Formula	Symmetry	Case	Method	Remark	Result	experiment
hexagonal Hf6AgSb2(10-10) surface	No. 189	20.0 Å thick film	r2SCAN meta-GGA	-	work function φ 4.03 eV	-
hexagonal Mg3Pd	No. 194	-	EAM (force field)	-	atomic volume 22.3 Å³ per atom	Mg3Pd (P63cm): volume 19.39 Å³/atom (293 K, diffraction)
monoclinic La6CO5	No. 12	V_O× defect (site 3 of 3), calculated in a cell of 36 atoms	DFT (PBEsol)	-	D(E) averaged from about 0.4 eV below to about 0.4 eV above EF 0.458 states/eV per atom	-
monoclinic ordered MoS0.5Se0.5Te	No. 8	-	SCAN+rVV10	doubtful: it includes the strain energy of another functional's geometry	E_f -0.54 eV/atom	-
monoclinic CoCl3	No. 12	Ir_Co defect, substitution level 1/8	MACE-MPA-0 (machine-learned potential)	doubtful: it includes the strain energy of another functional's geometry	substitution energy 0.22 eV	-
tetragonal Ta5Mo2(101) surface	No. 139	9.6 Å thick film	r2SCAN+SOC	doubtful: it includes the strain energy of another functional's geometry	surface energy 3.05 J m-2	-
orthorhombic ZnSiO3	No. 30	Mg_Zn defect, substitution level 1/8	HSE06 hybrid DFT	-	computed largest energy gap near the Fermi level 4.915 eV; computed energy separation between the highest filled and lowest empty states 4.915 eV	-
monoclinic ordered Sr0.2Ca0.8O	No. 12	-	SevenNet-0 (machine-learned potential)	-	minimum optical phonon frequency ω_min at the Γ point (imaginary modes negative) 124.1 1/cm	-
trigonal NaSr2Ta3O9	No. 164	Na_Ta× defect (site 1 of 2), calculated in a cell of 45 atoms	HSE06 hybrid DFT	doubtful: the average over energy may be far from the value at the Fermi level itself, and can even change the other way	D(E) averaged from about 0.4 eV below to about 0.4 eV above EF 0.117 states/eV per atom	-
rhombohedral Ti3W4(0001) surface	No. 166	12.7 Å thick film	DFT (PBEsol)	-	work function φ 4.62 eV	-
orthorhombic MnFe2Ni9	No. 65	Ag_Ni defect (site 4 of 4), with 5.56% silver	r2SCAN meta-GGA	-	unit-cell edge length a 5.046 Å; b-axis lattice constant 15.19 Å; unit-cell parameter c 3.527 Å; mean dopant–neighbour distance over the 12 closest atoms 2.581 Å; relative change in volume per atom 2.751 %	-
tetragonal BaBi4O6Cl2	No. 139	V_O× defect (next to 2 Bi), 26-atom host supercell, chemical potentials taken from the elemental phases	r2SCAN+D3(BJ)	-	energy of formation 2.38 eV	-